Computed values

crystal	symmetry	case	lab value	functional	remark	result
monoclinic LiMnSeTe	No. 8	-1.5% uniaxial strain along [100]	-	PET-OMat-S (machine-learned potential)	doubtful: it relaxed to a cell whose proportions differ from the given one's by over 8%	V/N 26.1 Å³ per atom
orthorhombic SrMn2P4	No. 70	-	-	DFT (PBE)	-	formation energy -0.59 eV/atom
α-quartz GeO2	-	-	volume = 13.53 Å³/atom (diffraction)	DFT (PBEsol)	-	V/N 13.6 Å³ per atom
Mn2Ti2Sb2O11	C2/m	-	-	DFT (r2SCAN)	-	maximum site-projected spin moment 2.820 μB
TiTe2	-	nanosheet	-	MACE-MPA-0 (machine-learned potential)	without LO-TO splitting	ω_max(Γ) 257 cm^-1
hexagonal Pt2Sn3	No. 194	-	-	DFT (PBEsol)	-	elastic stiffness coefficient c33 207.7 GPa; elastic stiffness coefficient c44 27.46 GPa; polycrystalline Poisson's ratio ν (Hill average) 0.374; longitudinal sound velocity vl (polycrystalline) 3.752 km/s; transverse wave speed cT in a polycrystalline solid 1.682 km/s; θD from the mean sound velocity 203.6 K
cubic OsPb	No. 198	-	-	PET-MAD-S 1.6 (machine-learned potential)	without LO-TO splitting	ω_max(Γ) 171 cm^-1
rhombohedral CuInAsCl	No. 160	-	-	RPBE	-	calculated minimum direct energy gap 0.278 eV
tetragonal TiAlCu2	No. 99	-	-	MACE-MPA-0 (machine-learned potential)	-	bulk modulus 127 GPa
tetragonal NaLiI6O16	No. 81	+0.8% biaxial strain in the (100) plane	-	PET-OMat-S (machine-learned potential)	doubtful: the cells may differ in a second way, such as a distortion that only some of them made, so their differences needn't come from the stated change	V/N 16.6 Å³ per atom
rutile HfO2	-	-	HfO2 (P21/c): volume = 11.53 Å³/atom (diffraction)	DFT (PBE)	-	V/N 12.8 Å³ per atom
trigonal Al2NAs	No. 156	on the lattice of Al2NP	-	DFT (PBE)	-	mean nearest-neighbour (NN) spacing 2.025 Å; mean distance between the arsenic site and the 4 closest atoms 2.330 Å
tetragonal RuSn2	No. 136	-	-	DFT (PBE)	without LO-TO splitting	ω_max(Γ) 244 cm^-1
tetragonal PtGe3Se3Te	No. 123	-2% uniaxial strain along [110]	-	PET-OMAD-S (machine-learned potential)	-	V/N 20.9 Å³ per atom
monoclinic GeSi2N4	No. 6	-3% uniaxial strain along [010]	-	DFT (PBEsol)	-	V/N 10.9 Å³ per atom
monoclinic TaTiRe2	No. 10	-1% biaxial strain in the (001) plane	-	DFT (PBE)	-	lattice parameter a 2.755 Å; b-axis lattice constant 4.335 Å; lattice constant c 5.300 Å; density ρ 15.95 g/cm³; mean nearest-neighbour (NN) spacing 2.674 Å; minimum first-shell coordination distance d_min of Ti 2.666 Å
cubic Zr4Mn2C	No. 227	-	-	DFT (PBE)	-	calculated Eg sampled on the k-grid (possibly larger than the full-zone gap, set to 0 when less than 0.1 eV) 0.00 eV
trigonal SnSi7	No. 156	+2% biaxial strain in the (0001) plane	-	rSCAN	doubtful: the gap is so narrow that the bands may be crossed or inverted	calculated minimum direct energy gap 0.277 eV
orthorhombic FeIrP	No. 38	-	-	TPSS	-	mean density of states in a window of roughly ±0.2 eV centred on EF 0.254 states/eV per atom; spin polarisation near the Fermi level -46.87 %; maximum site-projected spin moment 2.401 μB
trigonal AuBS2	No. 156	-	-	DFT (r2SCAN)	-	lowest zone-center optical phonon frequency (negative if imaginary) -52.95 cm^-1
rhombohedral Ti2CN	No. 166	+4.5% shear strain between [0001] and [11-20]	-	GFN1-xTB (tight binding)	-	strain energy per atom 7.013 meV/atom; shear stress τ 5.224 GPa
SrIn2SbP	P63mc	+1% uniaxial strain along [0001]	-	PET-MAD-S 1.6 (machine-learned potential)	-	V/N 30.3 Å³ per atom
inverse perovskite Sc3InN	-	-4.5% biaxial strain in the (001) plane	-	DFT (PBE)	-	lowest zone-center optical phonon frequency (negative if imaginary) 154.2 cm^-1
MoTe2	-	nanosheet, +0.5% biaxial strain in its plane	-	Stillinger-Weber (force field)	without LO-TO splitting	ω_max(Γ) 331 cm^-1